DFT results

According to DFT-LDA, Sb substituting for Te in WMo2S5Te [P3m1] (1 in 7) (remark: doubtful) has a net spin moment of the cell of 0.384 μB and a largest spin moment on one atom of 0.041 μB.
At the r2SCAN meta-GGA level, Co substituting for Rh in Ti5Rh3 [Im-3m] (1 in 12) shows a substitution energy of 1.4 eV.
According to r2SCAN meta-GGA, a neutral Al self-interstitial in AlPd2Sc4 [R-3m] (28-atom cell, from the pure elements) has a defect formation energy of -1.1 eV.
At the SOGGA11 level, a Ga dopant on an Al site (site 1 of 3) in Al4Ca2CuPt3 [C222] (1 in 12) shows a density of states within about 0.4 eV of the Fermi level of 0.484 states/eV per atom.
At the r2SCAN meta-GGA level, the (010) surface plane of Ca2GePd2 [C2/c] (11.2 Å film) shows a surface energy of 1.0 J/m2.
According to BLYP, the (110) surface plane of IrMgSc2 [Fm-3m] (11.7 Å film) (remark: doubtful: it includes the strain energy of another functional's geometry) has a surface energy of 0.9 J/m2.
At the DFT-LDA level, an As dopant on a Te site (site 3 of 5) in low-temperature triclinic iridium ditelluride (1 in 30) shows a density of states within about 0.4 eV of the Fermi level of 0.457 states/eV per atom.
According to TM, a Li dopant on an Al site (6-fold site) in δ-Al3Ni2 [P-3m1] (1 in 18) has a density of states within about 0.4 eV of the Fermi level of 0.332 states/eV per atom.
At the DFT (PBEsol) level, Rh3Ru5 [P2/m] shows an energy of formation of 0.1 eV/atom.
At the HSE06 hybrid DFT level, the (001) surface plane of As2CaPd [Cmcm] (9.3 Å film) shows a work function of 4.1 eV.
According to DFT (PBEsol), 2H-silver nickelate [P63/mmc] has a density of states within about 0.4 eV of the Fermi level of 0.532 states/eV per atom, a spin polarisation near the Fermi level of 53.38 % and a largest spin moment on one atom of 0.612 μB. As measured, AgNiO2 (2H hexagonal, charge-ordered sqrt3 x sqrt3 cell, P6322) has an ordered moment of 1.522 μB (for Ni, 4 K, neutron powder diffraction).
According to HISS, a film with its surfaces parallel to the (010) planes of gadolinium monosilicide (about 8 Å thick, with La for the outermost Gd) has a work function of 2.5 eV.
At the DFT-LDA level, AlN3Sc4 [P63/mmc] (remark: doubtful: it includes the strain energy of another functional's geometry) shows an energy of formation of -1.9 eV/atom.
At the PBEsol+DMFT level, neutral Mg on the Co site (4-fold site) in As3Co6MgSb [P-6m2] (33-atom cell) shows a largest lasting moment of a d shell in the paramagnet of 0.336 μB and a largest instantaneous moment of a d shell of 1.442 μB.
According to HSE06 hybrid DFT, a Rb dopant on a K site (site 2 of 2) in CaHfK2Se4 [P2/m] (1 in 8) (remark: doubtful: it includes the strain energy of another functional's geometry) has a substitution energy of 0.2 eV.
At the HSE06 hybrid DFT level, a neutral vacancy on the Te sublattice in CaITeTl [R3m] (28-atom cell, from the pure elements) (remark: doubtful: it includes the strain energy of another functional's geometry) shows a defect formation energy of 3.3 eV.